Within AM05, CaGaIn5 in P4/mmm is found to have a mean atomic volume of 25.2 A^3/atom.
Within r2SCAN, AsAuSi in R3m (+3% uniaxial deformation along [11-20]) is found to have a mean atomic volume of 23.1 A^3/atom.
Mg3Zn2STe4 in Cm was studied in PBEsol, where its lowest zone-center optical phonon frequency (negative if imaginary) equals 40.12 1/cm.
BiSe2Ti in P-6m2 was studied in PBEsol, where its average Fermi velocity equals 4.011 10⁵ m/s, its spin polarisation of the electronic states near the Fermi level equals -0.08 % and its highest spin moment of any atom equals 0.269 Bohr magnetons.
HfMo2Ru4Si5 in I4/mmm was studied in r2SCAN, where its density of states N(E) averaged over approximately EF ± 0.4 eV equals 0.481 states/eV per atom.
NbMo2C2 in R-3m was studied in PET-OMAD-S (machine-learned potential), where its stiffness matrix element C44 equals 25.39 GPa, its Poisson's ratio (Hill) equals 0.389, its longitudinal sound velocity vl (polycrystalline) equals 6.308 km/s, its transverse elastic wave velocity in the polycrystal equals 2.694 km/s and its Debye temperature derived from elastic moduli equals 398.4 K.
CaLiSb in I4/mmm was studied in r2SCAN, where its lowest zone-center optical phonon frequency (negative if imaginary) equals 64.93 1/cm.
Pd4ZnCuAl2 in Cmmm was studied in AM05, where its density of states N(E) averaged over approximately EF ± 0.4 eV equals 0.311 states/eV per atom and its E_mix (ref. Pd2CuAl and Pd2ZnAl, both I4/mmm) equals 1.986 meV per atom.
AlGeNi in F-43m was studied in optPBE-vdW, where its density of states N(E) averaged over approximately EF ± 0.2 eV equals 0.357 states/eV per atom, its average Fermi velocity equals 8.671 10⁵ m/s, its direction-averaged Drude plasma frequency equals 7.015 eV and its bulk resistivity × MFP, directional mean equals 9.159 10⁻¹⁶ Ω m².
AlGa3P4 in P3m1 (+1.8% shear strain between [0001] and [1-100]) was studied in PET-MAD-S 1.6+D3(BJ) (machine-learned potential), where its lowest zone-center optical phonon frequency (negative if imaginary) equals 66.17 1/cm.
CrAu3 in Pm-3m was studied in PBEsol (remark: not the ground state), where its formation enthalpy equals 0.11 eV atom⁻¹.
Fe5Ga in Cmmm (under biaxial strain of +0.8% in the (001) plane) was studied in WC, where its net magnetic moment μ equals 1.87 Bohr magnetons per atom.
Within r2SCAN, chalcopyrite zinc silicon diarsenide (at 1 gigapascals) is found to have a calculated band-gap energy of 1.40 eV. Measurements on ZnSiAs2 (chalcopyrite, I-42d) at ambient pressure find a band gap of 1.7 eV (298 K).
Within optB88-vdW, 1T-niobium(IV) telluride (remark: without LO-TO splitting) is found to have an ω_max(Γ) of 244 1/cm. In the lab, NbTe2 (monoclinic distorted 1T, C2/m) shows a highest zone-centre phonon of 254.1 cm⁻¹ (Raman spectroscopy).
Within r2SCAN0, InN3Sc2 in P-3m1 (at 8 gigapascals) is found to have a calculated lowest direct band-gap energy E_dir of 4.332 eV.
Within r2SCAN, Mo2P3 in P-6m2 (remark: doubtful) is found to have a Drude plasma frequency for light polarized along c of 0.591 eV and a ρ × λ parallel to the c axis of 314.4 10⁻¹⁶ Ω m².
MgPtAl5 in P4/mmm was studied in MACE-MPA-0 (machine-learned potential), where its mean atomic volume equals 17.5 A^3/atom.
LiO6Pb2Sc in R3 (-0.8% uniaxial deformation along [11-20]) was studied in r2SCAN, where its mean strain normal to the load axis equals 0.260 %.
Within r2SCAN, F5InKRb in Pmmm is found to have a calculated band-gap energy of 5.63 eV.
Within LDA, As2GeTe4 in R-3m is found to have a calculated band-gap energy of 0.21 eV.
Within PBEsol, As2HfIr2Zr in P-4m2 is found to have a lowest zone-center optical phonon frequency (negative if imaginary) of 104.9 1/cm.
Cu2HgSe2Te2Zr in Fmm2 (under biaxial strain of +2% in the (100) plane) was studied in Hartree-Fock, where its energy relative to the unstrained structure equals 4.125 meV per atom and its average in-plane normal stress (+ tensile, − compressive) equals 0.968 GPa.
C2N4Sn in Pn-3m was studied in r2SCAN, where its calculated band-gap energy equals 4.18 eV.
Within r2SCAN, Al2CuPt3 in P4/mmm is found to have a density of states N(E) averaged over approximately EF ± 0.2 eV of 0.278 states/eV per atom, a direction-averaged Drude plasma frequency of 6.790 eV, a basal-plane Drude plasma energy ħω_p of 7.693 eV, a Drude plasma frequency for light polarized along c of 4.463 eV, a bulk resistivity × MFP, directional mean of 10.55 10⁻¹⁶ Ω m² and an in-plane ρλ product of 8.135 10⁻¹⁶ Ω m².